Calculated properties

Crystal & Space group & lab value & Functional & Remark & Atomic volume [Å³/atom] \\
\hline
Fe4CoIr7 & Cmmm & - & r2SCAN meta-GGA & not the ground state & 13.4 \\
Ti3MoN2 & C2/m & - & PET-MAD-S 1.6 (machine-learned potential) & - & 12.3 \\
RuCoV$_2$ & P4/mmm & - & PET-OMat-S (machine-learned potential) & - & 12.9 \\
Na2TlPO4 & I-42m & - & r2SCAN meta-GGA & - & 14.4 \\
double perovskite OsFeCa$_2$O$_6$ & - & - & PET-OMat-S (machine-learned potential) & - & 11.7 \\
InYSe$_2$S & Cm & - & rev-vdW-DF2 & - & 27.6 \\
InAu$_4$Sb$_3$ & Cmmm & - & PET-OMat-S (machine-learned potential) & - & 23.8 \\
Ta$_2$PtS$_4$Se$_2$ & C2/m & - & HSE06+D3(BJ) & - & 18.9 \\
Ni$_3$Co$_2$ & I4/mmm & - & PET-OMat-S (machine-learned potential) & - & 10.8 \\
MoZn3 & Pm-3m & - & PET-OMat-S (machine-learned potential) & - & 14.5 \\
Na$_3$HCl$_2$ & P$\bar{3}$m1 & - & DFT (PBEsol) & - & 19.6 \\
scandium bromide & R$\bar{3}$ & - & r2SCAN+D3(BJ) & - & 30.2 \\
Zn$_2$Cd$_3$MgTe$_6$ & Cm & - & DFT (PBEsol) & - & 31.7 \\
ScIn2N3 & Immm & - & DFT (PBEsol) & - & 12.2 \\
La3Y5ScGa6 & F222 & - & r2SCAN meta-GGA & - & 27.0 \\
BaIrSO & P21/m & - & vdW-DF-cx & - & 19.8 \\
Ba3MgZn5Sb6 & P31m & - & r2SCAN meta-GGA & - & 29.7 \\
Be2CuGaSe4 & I-42m & - & r2SCAN meta-GGA & - & 19.5 \\
ZnMn & P4/mmm & ZnMn (Pm-3m): volume 14.47 Å³/atom (diffraction) & DFT (PBEsol) & - & 12.7 \\
W3Cu2Al4 & C2/m & - & SG4 & - & 14.2 \\
silver indium selenide & R3m & AgInSe2 (I-42d): volume 27.00 Å³/atom (diffraction) & MACE-MPA-0 (machine-learned potential) & - & 29.2 \\
RuNiIr$_6$ & Cmmm & - & PET-OMat-S (machine-learned potential) & - & 14.0 \\
BiSn$_3$Cu$_4$ & Pmm2 & - & HSE06 hybrid DFT & - & 19.7 \\
GaZr$_4$Si & I422 & - & HSE06 hybrid DFT & - & 19.8 \\
GaAl$_2$Li$_4$BSe$_8$ & C2 & - & DFT (PBEsol) & doubtful: it relaxed to a cell whose proportions differ from the given one's by over 8% & 21.7 \\
IrTi$_2$ & I4/mmm & - & PET-OMat-S (machine-learned potential) & - & 15.5 \\
Sr3CaGe2O8 & Amm2 & - & MACE-MPA-0 (machine-learned potential) & - & 13.1 \\
Ga$_2$MnMo$_3$C$_2$ & P3m1 & - & r2SCAN meta-GGA & - & 12.8 \\
anti-CdI2-type tantalum hemicarbide & - & volume 13.77 Å³/atom (293 K, diffraction) & MS-PBEl & - & 13.7 \\
ZnCd2In3P3Se3 & Cm & - & WC & - & 26.1 \\
Cu$_2$AuPd$_2$ & Cmcm & - & vdW-DF3-opt2 & - & 14.1 \\
SrZnGa2Sn & Imm2 & - & r2SCAN+SOC & - & 22.7 \\